DFT results

Nb2AlC MAX phase in P63/mmc, +0.8% biaxial strain in the (11-20) plane by PBEsol => a-axis lattice constant 3.104 Å, c-axis lattice parameter 13.95 Å, density 6.455 g/cc, average nearest-neighbor distance 2.345 Å, smallest first-neighbour distance of carbon 2.169 Å, longest C bond length in the first coordination shell 2.179 Å [observed: unstrained Nb2AlC (P63/mmc): a = 3.106 Å (powder, X-ray diffraction), density 6.34 g/cm³ (polycrystal)]
cobalt nickel silicide (CoNiSi4) in R-3m, no. 166, +0.75% axial strain in the [11-20] direction by r2SCAN (remark: doubtful: it includes the strain energy of another functional's geometry) => elastic strain energy 1.823 meV/atom
hafnium indium nitride (Hf5InN6) in C2/m, no. 12 by MACE-MPA-0 (machine-learned potential) => Hill-averaged shear modulus G_H 98.20 GPa, VRH Young's modulus 260.4 GPa, VRH Poisson's ratio 0.326, polycrystalline longitudinal elastic wave velocity v_l 5.468 km/s, transverse sound velocity v_t of the polycrystalline aggregate 2.777 km/s, Debye temperature (elastic) 406.3 K
Mg2HgPAs in P3m1, no. 156 by LDA => formation energy from the elements -0.42 eV/atom
CsCl-type InTe by PET-OMat-S (machine-learned potential) => Hill-averaged shear modulus G_H 3.54 GPa, VRH Young's modulus 10.27 GPa, total energy with respect to the NaCl-type structure 218.8 meV/atom, VRH Poisson's ratio 0.451
magnesium zirconium titanium oxide (Mg2ZrTiO6) in Fm-3m, no. 225 by PBEsol => density 3.860 g/cc, average nearest-neighbor distance 2.096 Å, a-axis lattice constant 7.874 Å, mean bond length between the Mg site and its 12 nearest neighbours 2.784 Å
W3Ge2Si4 in Cm, at 4 GPa by PBEsol => V/N 13.6 A^3/atom
Fe2CuNi5 in Pmmm, +0.5% biaxial strain in the (001) plane by PBE => a-axis lattice constant 3.525 Å, lattice constant b 3.598 Å, c-axis lattice parameter 7.141 Å, density 8.594 g/cc, average nearest-neighbor distance 2.496 Å, smallest first-neighbour distance of copper 2.518 Å
Ta3Al5 intermetallic in P4/mmm, no. 123 by revTPSS => density of states within about 0.2 eV of the Fermi energy 0.426 states/eV per atom
ZB InAs, +2% (001) biaxial strain, out-of-plane dimension fixed by PBE => average nearest-neighbor distance 2.709 Å, smallest first-neighbour distance of indium 2.709 Å, longest In bond length in the first coordination shell 2.709 Å
GeSiO4 in Pc by PBE => calculated band gap 4.19 eV
t-HfO2, +4.5% (001) biaxial strain, out-of-plane dimension fixed by AM05 => m_e* 0.71 m₀
ScGaAl2O6 in R3 by rSCAN (remark: doubtful: it includes the strain energy of another functional's geometry) => formation energy from the elements -3.08 eV/atom
TiO2-II in Pbcn, +3% biaxial strain in the (010) plane by PBE (remark: without LO-TO splitting) => maximum zone-center phonon frequency (no LO-TO splitting) 745 cm⁻¹ [observed: unstrained TiO2 (rutile, P42/mnm): highest zone-centre phonon 826 cm⁻¹ (Raman)]
ordered Cd0.5Zn0.5S in P3m1, no. 156, -1% axial strain in the [0001] direction by Stillinger-Weber (force field) => V/N 22.0 A^3/atom
MnFeNi6 intermetallic in P4/mmm, no. 123 by PBEsol => density of states within about 0.2 eV of the Fermi energy 0.741 states/eV per atom, spin polarisation near the Fermi level -37.65 %, highest spin magnetic moment among all atomic sites 3.200 μB